* Li3AuCl4 in I4/mmm: PET-OMat-S (machine-learned potential) elastic constant C44 10.24 GPa, Poisson's ratio (Hill average) 0.357, longitudinal speed of sound in a polycrystal 3.397 km/s, transverse speed of sound in a polycrystal 1.602 km/s, elastic Debye temperature 200.7 K
* Ga4Al2SbAs5 in P3m1: MACE-MPA-0 (machine-learned potential) elastic constant C44 25.23 GPa, Poisson's ratio (Hill average) 0.298, Vickers hardness (empirical estimate) 4.589 GPa, longitudinal speed of sound in a polycrystal 4.753 km/s, transverse speed of sound in a polycrystal 2.549 km/s, elastic Debye temperature 291.6 K
* Hf2Ti2CN3 in R3m: PET-OMAD-S (machine-learned potential) elastic constant C44 190.0 GPa, Poisson's ratio (Hill average) 0.233, longitudinal speed of sound in a polycrystal 6.869 km/s, transverse speed of sound in a polycrystal 4.054 km/s, elastic Debye temperature 609.6 K
* LaRu3Sn2 in P6/mmm: PET-OMat-S (machine-learned potential) elastic constant C44 70.90 GPa, Poisson's ratio (Hill average) 0.319, longitudinal speed of sound in a polycrystal 4.712 km/s, transverse speed of sound in a polycrystal 2.428 km/s, elastic Debye temperature 296.7 K
* Cd6S4SeTe in P3m1: Stillinger-Weber (force field) elastic constant C44 31.72 GPa, Poisson's ratio (Hill average) 0.251, longitudinal speed of sound in a polycrystal 4.414 km/s, transverse speed of sound in a polycrystal 2.546 km/s, elastic Debye temperature 281.8 K
* rock salt yttrium monosulfide in Fm-3m: GGA-PBEsol elastic constant C44 25.26 GPa, Poisson's ratio (Hill average) 0.294, longitudinal speed of sound in a polycrystal 5.881 km/s, transverse speed of sound in a polycrystal 3.176 km/s, elastic Debye temperature 387.0 K; vs measured: C44 30 GPa, Poisson's ratio 0.284 (NaCl type, polycrystal), longitudinal speed of sound 5.794 km/s (single crystal, isotropic average of ultrasonic single-crystal elastic constants), transverse speed of sound 3.18 km/s (from the elastic constants, on a single crystal), Debye temperature 370 K (from elastic constants, calculated from measured sound velocities, sound velocity)
* gallium antimonide in R-3m: GGA-PBE elastic constant C44 24.68 GPa, Poisson's ratio (Hill average) 0.242, Vickers hardness (empirical estimate) 3.976 GPa, longitudinal speed of sound in a polycrystal 3.875 km/s, transverse speed of sound in a polycrystal 2.261 km/s, elastic Debye temperature 238.0 K; vs measured: GaSb (F-43m): longitudinal speed of sound 4.3 km/s, transverse speed of sound 2.52 km/s, Debye temperature 266 K (referred to 0 K); GaSb (sphalerite, F-43m): Vickers hardness 4.2 GPa; GaSb (zincblende, F-43m): Poisson's ratio 0.31
* tantalum phosphide in I41md: PET-MAD-S 1.6+D3(BJ) (machine-learned potential) elastic constant C44 102.3 GPa, Poisson's ratio (Hill average) 0.259, longitudinal speed of sound in a polycrystal 5.289 km/s, transverse speed of sound in a polycrystal 3.018 km/s, elastic Debye temperature 401.2 K
* hexagonal tungsten disilicide in P6222: GGA-PBEsol elastic constant C44 144.4 GPa, Poisson's ratio (Hill average) 0.227, longitudinal speed of sound in a polycrystal 6.684 km/s, transverse speed of sound in a polycrystal 3.973 km/s, elastic Debye temperature 552.0 K; vs measured: WSi2 (I4/mmm): Poisson's ratio 0.15 (single crystal, ultrasonic pulse echo at room temperature), Debye temperature 715 K
* CdHgZnTe3 in P3m1: PET-OMAD-S (machine-learned potential) elastic constant C44 12.29 GPa, Poisson's ratio (Hill average) 0.350, longitudinal speed of sound in a polycrystal 3.057 km/s, transverse speed of sound in a polycrystal 1.470 km/s, elastic Debye temperature 154.6 K
* Ga3AlAs3Sb in P3m1: GGA-PBEsol elastic constant C44 28.86 GPa, Poisson's ratio (Hill average) 0.274, Vickers hardness (empirical estimate) 5.015 GPa, longitudinal speed of sound in a polycrystal 4.632 km/s, transverse speed of sound in a polycrystal 2.584 km/s, elastic Debye temperature 295.7 K
* GeSi4C5 in P3m1: MACE-MPA-0 (machine-learned potential) elastic constant C44 122.3 GPa
* GaAlP2 in P3m1: PET-MAD-S 1.6+D3(BJ) (machine-learned potential) elastic constant C44 40.58 GPa, Poisson's ratio (Hill average) 0.252, Vickers hardness (empirical estimate) 7.463 GPa, longitudinal speed of sound in a polycrystal 6.754 km/s, transverse speed of sound in a polycrystal 3.888 km/s, elastic Debye temperature 472.4 K
* Fe in Fm-3m: GGA-PBE (remark: doubtful) elastic constant C44 240.6 GPa, Poisson's ratio (Hill average) 0.250, longitudinal speed of sound in a polycrystal 7.539 km/s, transverse speed of sound in a polycrystal 4.354 km/s, elastic Debye temperature 662.9 K; vs measured: Fe (Im-3m): longitudinal speed of sound 5900 m/s, or 5.9 km/s (typical value), transverse speed of sound 3.25 km/s (298 K, isotropic average from elastic moduli); Fe (phase not stated): Debye temperature 470 K (mostly from low-temperature calorimetry); Fe (α, bcc, Im-3m): Poisson's ratio 0.29
* PbGeSeTe in P4/mmm: PET-OMat-S (machine-learned potential) elastic constant C44 12.73 GPa, Poisson's ratio (Hill average) 0.282, longitudinal speed of sound in a polycrystal 3.367 km/s, transverse speed of sound in a polycrystal 1.856 km/s, elastic Debye temperature 198.9 K
* Mg3O2Se in P-3m1: SevenNet-0 (machine-learned potential) elastic constant C44 61.86 GPa, Poisson's ratio (Hill average) 0.294, longitudinal speed of sound in a polycrystal 6.809 km/s, transverse speed of sound in a polycrystal 3.676 km/s, elastic Debye temperature 519.1 K
* LiScCo4Se8 in F-43m: r²SCAN elastic constant C44 37.35 GPa, Poisson's ratio (Hill average) 0.332, longitudinal speed of sound in a polycrystal 4.584 km/s, transverse speed of sound in a polycrystal 2.297 km/s, elastic Debye temperature 285.0 K
* NbAs in I41md, on the lattice of NbP: GGA-PBEsol elastic constant C44 100.5 GPa, Poisson's ratio (Hill average) 0.316, longitudinal speed of sound in a polycrystal 6.828 km/s, transverse speed of sound in a polycrystal 3.544 km/s, elastic Debye temperature 473.2 K; vs measured: unstrained NbAs (Weyl semimetal phase, I41md): Debye temperature 450 K (single crystal, calorimetric, thermal relaxation calorimetry)
* boron phosphide in R-3m: PET-MAD-S 1.6+D3(BJ) (machine-learned potential) elastic constant C44 135.9 GPa
* In2GaAl3N6 in P3m1: PET-OMAD-S+D3(BJ) (machine-learned potential) elastic constant C44 134.7 GPa, Poisson's ratio (Hill average) 0.229, longitudinal speed of sound in a polycrystal 8.095 km/s, transverse speed of sound in a polycrystal 4.801 km/s, elastic Debye temperature 743.4 K
* hexagonal potassium bismuthide in P63/mmc: GGA-PBEsol elastic constant C44 4.48 GPa, longitudinal speed of sound in a polycrystal 2.527 km/s, transverse speed of sound in a polycrystal 1.391 km/s, elastic Debye temperature 130.7 K
* AgCuAl in P3m1: EAM (force field) elastic constant C44 32.80 GPa, Poisson's ratio (Hill average) 0.360, longitudinal speed of sound in a polycrystal 4.874 km/s, transverse speed of sound in a polycrystal 2.282 km/s, elastic Debye temperature 307.6 K
* Zn6SeS2Te3 in P31m: PET-OMat-S (machine-learned potential) elastic constant C44 18.43 GPa, Poisson's ratio (Hill average) 0.309, longitudinal speed of sound in a polycrystal 4.035 km/s, transverse speed of sound in a polycrystal 2.120 km/s, elastic Debye temperature 240.2 K
* Fe3Mn in Pm-3m: GGA-PBEsol (remark: doubtful) elastic constant C44 253.1 GPa, Drude plasma energy (mean over directions) 7.093 eV, Poisson's ratio (Hill average) 0.269, longitudinal speed of sound in a polycrystal 7.715 km/s, transverse speed of sound in a polycrystal 4.339 km/s, elastic Debye temperature 668.1 K